rhombohedral ZrFe2SrO6 [R32, no. 155]; rigid-ion Morse (force field) (remark: without LO-TO splitting); highest optical phonon frequency at Γ: 848 cm^-1
WAsBr, sheet, +0.5% biaxial strain in its plane; GGA-PBEsol (remark: without LO-TO splitting); highest optical phonon frequency at Γ: 278 cm^-1
B2 AlNi, +0.8% (110) biaxial strain; GGA-PBEsol (remark: without LO-TO splitting); highest optical phonon frequency at Γ: 306 cm^-1
tetragonal AlScO3 [I4/mcm, no. 140]; MACE-MPA-0 (machine-learned potential) (remark: without LO-TO splitting); highest optical phonon frequency at Γ: 888 cm^-1
tetragonal SnS2 [I-42d, no. 122]; LDA (remark: without LO-TO splitting); highest optical phonon frequency at Γ: 346 cm^-1; vs lab value: SnS2 (P-3m1): highest zone-centre phonon 339 cm⁻¹ (single crystal, room-temperature far-infrared reflectivity)
CrCl3, ultrathin sheet; GGA-PBE (remark: without LO-TO splitting); highest optical phonon frequency at Γ: 385 cm^-1
orthorhombic WSnO5 [Pmn21, no. 31]; MACE-MPA-0 (machine-learned potential) (remark: without LO-TO splitting); highest optical phonon frequency at Γ: 857 cm^-1
tetragonal CaSe2 [I4/mmm, no. 139], under uniaxial strain of +3% in the [001] direction, other dimensions fixed; PBEsol+D3 (remark: without LO-TO splitting); highest optical phonon frequency at Γ: 226 cm^-1
rhombohedral Bi [R-3m], -1.5% biaxial strain in the (0001) plane, other dimensions held; r²SCAN (remark: without LO-TO splitting); highest optical phonon frequency at Γ: 116 cm^-1; vs lab value: unstrained Bi (rhombohedral, R-3m): highest zone-centre phonon 90 cm⁻¹ (single crystal, 300 K, Raman scattering)
cubic perovskite SnCsBr3, -1% [110] uniaxial strain; PET-OMat-S (machine-learned potential) (remark: without LO-TO splitting); highest optical phonon frequency at Γ: 54 cm^-1
orthorhombic InScLaN3 [Imm2, no. 44]; GGA-PBEsol (remark: without LO-TO splitting); highest optical phonon frequency at Γ: 491 cm^-1
TiIn [P4/mmm]; PET-OMAD-S (machine-learned potential) (remark: without LO-TO splitting); highest optical phonon frequency at Γ: 229 cm^-1
rhombohedral AgSbSn2O6 [R3, no. 146]; CHGNet 0.3.0 (machine-learned potential) (remark: without LO-TO splitting); highest optical phonon frequency at Γ: 579 cm^-1
cubic AlBiY2O6 [Fm-3m, no. 225]; PET-OMat-S (machine-learned potential) (remark: without LO-TO splitting); highest optical phonon frequency at Γ: 816 cm^-1
BiInSe3, sheet; MACE-MPA-0 (machine-learned potential) (remark: without LO-TO splitting); highest optical phonon frequency at Γ: 217 cm^-1
orthorhombic Zr3SrBa2O9 [Pmm2, no. 25]; MACE-MPA-0 (machine-learned potential) (remark: without LO-TO splitting); highest optical phonon frequency at Γ: 765 cm^-1
monoclinic Zr2LaNaO6 [Cm, no. 8]; SevenNet-0 (machine-learned potential) (remark: without LO-TO splitting); highest optical phonon frequency at Γ: 744 cm^-1
AgCuCl2 [R-3m]; PET-OMat-S (machine-learned potential) (remark: without LO-TO splitting); highest optical phonon frequency at Γ: 198 cm^-1
hexagonal Co3CrNb2 [P63/mmc, no. 194]; PET-OMat-S (machine-learned potential) (remark: without LO-TO splitting); highest optical phonon frequency at Γ: 347 cm^-1
tetragonal AuPd6Fe [P4/mmm, no. 123]; MACE-MPA-0 (machine-learned potential) (remark: without LO-TO splitting); highest optical phonon frequency at Γ: 204 cm^-1
Sn2GeSi [P-4m2], at 1.5 GPa; LDA (remark: without LO-TO splitting); highest optical phonon frequency at Γ: 358 cm^-1
Li3Ta2NbO9 [P-3m1]; SevenNet-l3i5 (machine-learned potential) (remark: without LO-TO splitting); highest optical phonon frequency at Γ: 959 cm^-1
monoclinic Y2GeHfO7 [Cm, no. 8]; MACE-MPA-0 (machine-learned potential) (remark: without LO-TO splitting); highest optical phonon frequency at Γ: 816 cm^-1
CuAlTi2O6 [R3], -3% uniaxial strain along [1-100]; MACE-MPA-0+D3(BJ) (machine-learned potential) (remark: without LO-TO splitting); highest optical phonon frequency at Γ: 709 cm^-1
trigonal InCuNF [P3m1, no. 156]; PET-MAD-S 1.6 (machine-learned potential) (remark: without LO-TO splitting); highest optical phonon frequency at Γ: 573 cm^-1
zinc-blende SiGe, +0.5% (001) biaxial strain; LDA (remark: without LO-TO splitting); highest optical phonon frequency at Γ: 409 cm^-1; vs lab value: Si0.5Ge0.5 (diamond-type random alloy, Fd-3m): highest zone-centre phonon 490 cm⁻¹ (film, 300 K, Raman scattering)
cubic Pt2Mg [Fd-3m, no. 227]; PET-OMAD-S (machine-learned potential) (remark: without LO-TO splitting); highest optical phonon frequency at Γ: 277 cm^-1
Ga2AlSb3 [Imm2]; vdW-DF-C09 (remark: without LO-TO splitting); highest optical phonon frequency at Γ: 315 cm^-1
cubic CuLi2As [Fm-3m, no. 225], with the lattice vectors of Li2NaAs; PBE+D4 (remark: without LO-TO splitting); highest optical phonon frequency at Γ: 299 cm^-1
cassiterite (SnO2), +1.5% (110) biaxial strain, out-of-plane dimension fixed; rigid-ion Morse (force field) (remark: without LO-TO splitting); highest optical phonon frequency at Γ: 823 cm^-1; vs lab value: unstrained SnO2 (rutile, P42/mnm): highest zone-centre phonon 777 cm⁻¹ (single crystal, B2g mode)
TiO2 [P3221], -0.8% biaxial strain in the (0001) plane; PET-OMAD-S (machine-learned potential) (remark: without LO-TO splitting); highest optical phonon frequency at Γ: 972 cm^-1; vs lab value: unstrained TiO2 (P42/mnm): highest zone-centre phonon 828 cm⁻¹ (300 K, polarised Raman)
InAlPAs [P3m1], -0.5% biaxial strain in the (0001) plane; SevenNet-0+D3(BJ) (machine-learned potential) (remark: without LO-TO splitting); highest optical phonon frequency at Γ: 399 cm^-1